Simulation summary

PF3 (Ama2), at 8 GPa / LDA (remark: doubtful) / hole mass (harmonic mean over directions) 4.914 m_e
SnF4 (C2/c), at 4 GPa / PBEsol+D3 (remark: doubtful) / hole mass (harmonic mean over directions) 2.487 m_e
Bi2BrClO8Sb4 (No. 139), fixed In2Sb4O8BrCl cell / TASK / electron effective mass 0.32 m_e
BiHgNaSr (No. 216) / GLLB-SC / hole mass (harmonic mean over directions) 0.279 m_e
LaPt2Zn2 (I4/mmm) / GGA-PBEsol / density of states within about 0.2 eV of the Fermi level 0.424 states/eV per atom
FePd (No. 12) / GGA-PBEsol / magnetic moment 1.59 μB/atom [lab value: Fe0.5Pd0.5 (alloy, Fm-3m): saturation moment per atom 1.604 μB]
BiNbO6Pb2 (No. 38) / rSCAN / calculated band gap 1.93 eV
Mo3NbS7Se (No. 156) / HSE06+D3(BJ) / volume 17.2 Å³/atom
Bi2UY (No. 123) / GGA-PBEsol / magnetic moment 0.67 μB/atom
MoS2Se2Ta, 2D slab, uniaxial strain εxx = +2%, x ∥ shortest lattice vector / BEEF-vdW (remark: doubtful) / work function 6.14 eV
GeOSe2Sr (No. 19) / r²SCAN+rVV10 / calculated band gap 2.84 eV [lab value: band gap 3.16 eV (UV-vis diffuse reflectance)]
Fe3Cd2B2 (Cmmm) / r²SCAN (remark: doubtful: it includes the strain energy of another functional's geometry) / formation energy 0.10 eV/atom
Al7PSb6 (No. 119) / mBEEF (remark: doubtful: it includes the strain energy of another functional's geometry) / formation energy -0.32 eV/atom
AuIn2Ni2Pd (No. 65) / OFR2 (remark: doubtful: it includes the strain energy of another functional's geometry) / formation energy -0.13 eV/atom
Ba4Mg3Zn (P4/mmm) / rMS-RPBEl / formation energy -0.06 eV/atom
CuGeS3Y (No. 11) / DD-PBE0+SOC / calculated band gap 1.86 eV